Simulation summary

When Ge3Si3N8 (R3) (-1.6% biaxial strain in the (10-10) plane) is calculated with PET-OMat-S (machine-learned potential), the atomic volume is 10.4 Å^3/atom.
When SrSc2B2O7 (R32) (on the lattice of BaSc2B2O7) is calculated with DFT-r2SCAN (remark: doubtful), the hole effective mass (harmonic mean over directions) is 5.315 mₑ.
We ran DFT-PBEsol on NbZr₃O₈ (P-4m2) (1.5 GPa) and found that its atomic volume is 10.8 Å^3/atom.
When Zr₂FeAl (Pbcm) is calculated with DFT-PBE, the atomic volume is 18.1 Å^3/atom.
We ran DFT-PBE on Al₆P₂As₃Sb (Cm) and found that its lowest zone-centre optic mode frequency (negative when imaginary) is 73.62 cm-1.
We ran HSEsol on a two-dimensional crystal of germanium(II) selenide (GeSe) (biaxial in-plane strain ε = -1.5%) and found that its theoretical min. direct gap is 1.064 eV.
We ran DFT (LDA) on AlInN2 (R-3m) (+2.25% uniaxial strain along [0001]) (remark: without LO-TO splitting) and found that its ω_max(Γ) is 605 cm-1.
When tripotassium antimonide (K₃Sb) (P6₃/mmc) (3 GPa) is calculated with PET-OMAD-S (machine-learned potential) (remark: without LO-TO splitting), the ω_max(Γ) is 168 cm-1.
When BaSrZr2O6 (Amm2) is calculated with DFT (LDA) (remark: doubtful), the hole effective mass (harmonic mean over directions) is 1.248 mₑ.
We ran DFT-PBEsol on ordered Sn₀.₁Si₀.₄Ge₀.₅ (I-4) (+1% [001] uniaxial strain, lateral dimensions fixed) and found that its conduction-band effective mass is 0.26 mₑ.
When Si2O3H2 (R-3) (+2.4% uniaxial strain along [0001], other dimensions held) is calculated with rev-vdW-DF2 (remark: doubtful), the hole effective mass (harmonic mean over directions) is 7.776 mₑ.
When ordered NiGe₀.₅Si₀.₅ (Pmc2₁) is calculated with DFT-PBEsol, the atomic volume is 12.5 Å^3/atom.
When ordered MoS₀.₅Se₁.₅ (P3m1) (uniaxial [0001] strain of +3.6%) is calculated with PBE+D3(BJ), the a is 3.238 angstrom, the c lattice constant is 25.99 angstrom, the density is 6.487 g cm⁻³, the nearest-neighbor distance averaged over all atoms is 2.487 angstrom, the smallest first-neighbour distance of selenium is 2.521 angstrom and the maximum distance from Se to its first-shell neighbors is 2.531 angstrom.
We ran DFT-PBE on beta-MnO2 (P42/mnm) (+2.25% uniaxial strain along [110]) and found that its magnetic moment is 0.01 μB per atom.
We ran DFT-PBEsol on Zr2NiAuIn (Cmmm) and found that its atomic volume is 18.3 Å^3/atom.
In experiments on unstrained AlN (P63mc), the volume is 10.43 Å³/atom (diffraction). When wurtzite AlN (P63mc) (-1% uniaxial strain along [0001]) is calculated with DFT-PBEsol, the atomic volume is 10.4 Å^3/atom.
We ran DFT-PBEsol on Sc₆InN₇ (C2/m) and found that its conduction-band effective mass is 0.35 mₑ.
We ran PBE+U on TiSiO4 (F-43m) (started as F-43m) and found that its atomic volume is 21.4 Å^3/atom.
Experiment gives unstrained ZnS (F-43m) an electronic permittivity of 5.13. Experiment gives unstrained ZnS (zincblende, F-43m) a refractive index of 2.26 (at 3000 nm). When cubic zinc monosulfide (uniaxial [110] strain of -1.6%) is calculated with DFT-PBE, the lowest zone-centre optic mode frequency (negative when imaginary) is 262.1 cm-1, the direction-averaged optical dielectric constant is 6.001 and the zero-frequency electronic refractive index (directional average) is 2.450.
We ran PBE+U on Tl₂NiGaF₇ (Imma) and found that its magnetic moment is 0.00 μB per atom.
We ran PET-MAD-S 1.6 (machine-learned potential) on Sc₃YGaN₅ (R3m) and found that its C44 is 110.8 GPa.
We ran MACE-MPA-0+D3(BJ) (machine-learned potential) on wurtzite CdS (P63mc) (+4.5% shear strain between [11-20] and [0001]) and found that its lowest zone-centre optic mode frequency (negative when imaginary) is 33.42 cm-1.
When EuNdCo₁₇ (R3m) is calculated with PBE+U, the formation energy per atom is 0.00 eV per atom.
We ran DFT-PBEsol on monoclinic HfO2 (P21/c) (remark: doubtful: it includes the strain energy of another functional's geometry) and found that its ΔE vs. fluorite phase is -60.15 meV/atom.
We ran DFT-PBEsol on Fe2CoNi (R-3m) and found that its a is 2.481 angstrom, its c lattice constant is 24.27 angstrom, its density is 8.831 g cm⁻³ and its nearest-neighbor distance averaged over all atoms is 2.477 angstrom.
When InGa3Sb4 (P-43m) (-1.5% biaxial strain in the (111) plane) is calculated with optB88-vdW (remark: doubtful: it includes the strain energy of another functional's geometry), the strain energy is 4.100 meV/atom.
When barium yttrium tantalate (Ba₂YTaO₆) (P4/mmm) (uniaxial [110] strain of -2%) is calculated with DFT-PBEsol, the strain energy is 5.685 meV/atom and the uniaxial stress (tension positive) is -6.034 GPa.
We ran PW91 on BaMgS₂ (R-3m) and found that its hole effective mass (harmonic mean over directions) is 0.464 mₑ.
We ran HSE06@PBE on indium monoiodide (InI) (Cmcm) (+1.6% [010] uniaxial strain, lateral dimensions fixed) and found that its theoretical band gap is 1.73 eV.
We ran DFT-PBE on Rb₄HCl₃ (P4/mmm) and found that its theoretical band gap is 3.30 eV.
Measurements on Ge2SbInTe5 (trigonal, P-3m1) find a density of 6.4356 g/cm³ (X-ray density from lattice parameters). When Ge2SbInTe5 (P3m1) is calculated with rev-vdW-DF2, the density is 6.356 g cm⁻³, the nearest-neighbor distance averaged over all atoms is 2.969 angstrom, the a is 4.271 angstrom, the c lattice constant is 16.86 angstrom and the mean In-site bond distance (CN = 6) is 3.028 angstrom.
We ran r2SCAN+D3(BJ) on ordered MoS₁.₅Te₀.₅ (P3m1) ((0001)-plane biaxial strain: -3%) and found that its conduction-band effective mass is 0.54 mₑ.